Crystal & Symmetry & System & Method & Result & measured \\
\hline
Mg$_2$Cd$_5$STe$_6$ & R3m, #160 & - & r2SCAN & atomic volume 33.2 Å3/atom & - \\
Pb$_6$CdSe$_7$ & I4/mmm, #139 & - & r2SCAN & heat of formation -0.67 eV per atom & - \\
zinc-blende CdS & F-43m & +1.5% uniaxial strain along [111] & GW (G0W0@HSE06) & theoretical bandgap 2.45 eV & unstrained CdS (sphalerite, F-43m): band gap 2.42 eV (298 K) \\
Sc$_3$Te$_2$Se & P-3m1, #164 & - & MS1 & mean density of states in a window of roughly ±0.2 eV centred on E$_F$ 0.750 states/eV per atom & - \\
PtSSe & C2/m, #12 & -1.2% isotropic strain within the (100) plane & r2SCAN+D3(BJ)-ATM+SOC & atomic volume 21.3 Å3/atom & - \\
RbAlO$_2$ (rubidium aluminate) & I-42d, #122 & - & r2SCAN & atomic volume 15.5 Å3/atom & RbAlO2 (Fd-3m): volume 15.47 Å³/atom (diffraction) \\
TaFePtPd & I-4m2, #119 & -1% isotropic strain within the (001) plane & MS1 & mean density of states in a window of roughly ±0.2 eV centred on E$_F$ 0.450 states/eV per atom; mean carrier speed at the Fermi energy 4.146 10⁵ m/s; spin polarization ratio near the Fermi energy -30.15 %; maximum atom-resolved spin moment 2.208 Bohr magnetons; ΔE vs. the undeformed cell 3.565 meV/atom; mean in-plane normal stress in the tension-positive convention -3.897 GPa & - \\
Cs$_5$RbCl$_2$Br$_4$ & C2/m, #12 & - & HSE06 & heat of formation -2.00 eV per atom & - \\